First-principles data

r2SCAN predicts that Ru6SiSb [P4/mmm] (remark: doubtful: it relaxed to a cell whose proportions differ from the given one's by over 8%) has an E_form of 0.12 eV per atom.

PBEsol+DMFT gives Sc5OsPd4 [P4/mmm, tetragonal] a largest screened d-shell local moment in the paramagnetic phase of 0.002 μ_B, a largest instantaneous d-electron local moment of 0.740 μ_B and a quasiparticle mass enhancement factor m*/mb of 1.005.

PBEsol predicts that Fe5Co5PtNi [Imm2, orthorhombic] (+1% biaxial strain in the (001) plane) has an a of 3.948 Å, a length of lattice vector b of 3.952 Å, a unit cell dimension c of 17.46 Å, a crystal density of 10.09 g/cm3, an average nearest-neighbor distance of 2.413 Å and a shortest Pt–neighbor distance in the first coordination shell of 2.548 Å.

v2-sregTM predicts that TlMgSbBr6 [P312, trigonal] (at 0.5 GPa) has a direction-averaged hole mass mh (harmonic mean) of 1.999 m_e.

PBEsol gives La2Rh4FeAs3 [P-4m2, tetragonal] a crystal density of 9.087 g/cm3, an average nearest-neighbor distance of 2.596 Å, an a of 4.179 Å, a unit cell dimension c of 10.15 Å and a mean bond length between the Fe site and its 4 nearest neighbours of 2.445 Å.

AK13 gives Cd2Al2S2Se3 [P-3m1, trigonal] (on the lattice of Mg2Al2S2Se3) an electron band mass of 0.38 m_e.

r2SCAN gives Hg3BeS4 [Amm2, orthorhombic] an average volume per atom of 22.8 Å3/atom.

HSE06 gives ordered LiSn0.5Ge0.5O2 [Cm, monoclinic] a calculated Eg (direct) of 3.925 eV and a direction-averaged hole mass mh (harmonic mean) of 1.179 m_e.

r2SCAN gives SrLiZnAs2 [I-4m2, tetragonal] an average volume per atom of 20.8 Å3/atom.

GLLB-SC gives calcium ferrite-type CaAl2O4 [Pnma] (at 16 GPa) a calculated Eg (direct) of 8.610 eV.

PBEsol gives SrSn2Sb2 [R-3m, rhombohedral] an E_form of -0.44 eV per atom.

r2SCAN predicts that Ge5MgSe4Te2 [Pmm2] has an optical reflectance for 589 nm light of 54.36 %, an optical constant n at 589 nm of 4.320, an extinction coefficient κ (λ = 589 nm) of 3.092, an optical constant n at 193 nm of 0.967 and an extinction coefficient κ (λ = 193 nm) of 2.115.

r2SCAN+D3(BJ)-ATM gives C3H5N9 [P-1] (+3% biaxial strain in the (001) plane) a direction-averaged hole mass mh (harmonic mean) of 5.611 m_e, a strain energy per atom of 1.966 meV/atom and an average in-plane normal stress (+ tensile, − compressive) of 1.046 GPa.

optPBE-vdW gives HfMnSe4 [C2/m, monoclinic] an E_form of -0.88 eV per atom.

PBEsol predicts that ordered In0.5Ga0.5Te0.75S0.25 [Cmmm, orthorhombic] has a calculated band-gap energy of 0.00 eV.

HISS predicts that Ti2MoRuN4 [P-6m2] has a mean density of states in a window of roughly ±0.2 eV centred on EF of 0.374 states/eV per atom.

HSE06 predicts that InN (indium nitride) [P42/mnm, tetragonal] has an average volume per atom of 16.2 Å3/atom. In experiments on InN (P63mc), the volume is 15.39 Å³/atom (diffraction).

HSE06 predicts that K2CN2 [C2/m] has a calculated Eg (direct) of 4.459 eV.

HSE06 predicts that TiSn3S7Se [R3m, rhombohedral] (-1% uniaxial strain along [0001]) has a calculated band-gap energy of 1.26 eV.

rMS-RPBEl gives SrNi2P2 [I4/mmm] (+2.4% biaxial strain in the (110) plane) a mean density of states in a window of roughly ±0.2 eV centred on EF of 0.621 states/eV per atom, a strain energy per atom of 5.250 meV/atom and an average in-plane normal stress (+ tensile, − compressive) of 2.325 GPa.

PET-OMat-S (machine-learned potential) gives Y4PdPtAl2 [Pmm2, orthorhombic] an average volume per atom of 23.7 Å3/atom.

TM gives Pt2Cu3Au3 [Pm] (Pm order with 43% unlike pairs) a calculated band-gap energy of 0.00 eV.

PBEsol predicts that LuCu6N8 [Fm-3m, cubic] (on the lattice of LuCu6O8) has a second-order elastic constant C44 of 34.88 GPa, a largest atomic spin magnetic moment of 0.265 μ_B, an isotropic Poisson ratio (VRH) of 0.401, a polycrystalline longitudinal sound velocity of 5.378 km/s, a vt (polycrystal) of 2.190 km/s and an elastic Debye temperature θD of 315.6 K.

HSE06 predicts that ZrTa2SnSe8 [P2/m, monoclinic] (-2% uniaxial strain along [010]) has a calculated band-gap energy of 0.00 eV.

MN12-SX predicts that YPt7 [Fm-3m] (remark: doubtful) has a mean density of states in a window of roughly ±0.2 eV centred on EF of 0.691 states/eV per atom.

PBEsol gives Cr8Co [I4/mmm, tetragonal] (+2.4% uniaxial strain along [100], other dimensions held) an average nearest-neighbor distance of 2.435 Å, a shortest Cr–neighbor distance in the first coordination shell of 2.415 Å and a maximum first-shell bond length around chromium of 2.474 Å.

HSE06 predicts that Sr4Al5Sn [Amm2, orthorhombic] has an average volume per atom of 30.8 Å3/atom.

rVV10 gives UO2Cl2 (uranyl chloride) [R-3m, rhombohedral] a K0 of 32 GPa.

r2SCAN gives Cr3Sn [Pm-3n, cubic] (remark: doubtful) a vt (polycrystal) of 3.296 km/s and an elastic Debye temperature θD of 462.0 K.

MACE-MPA-0 (machine-learned potential) predicts that Ta3Ru3Cu4 [P3m1] has a Voigt–Reuss–Hill shear modulus of 51.37 GPa, a Hill Young's modulus EH of 139.9 GPa, a second-order elastic constant C11 of 274.1 GPa, a second-order elastic constant C12 of 187.2 GPa, a second-order elastic constant C13 of 87.90 GPa and a second-order elastic constant C33 of 265.1 GPa.

rev-vdW-DF2 gives ScSiSe3 [R-3, rhombohedral] an average volume per atom of 24.3 Å3/atom.

HISS predicts that Li2PbF6 (lithium hexafluoroplumbate) [P321, trigonal] has an electron band mass of 0.99 m_e.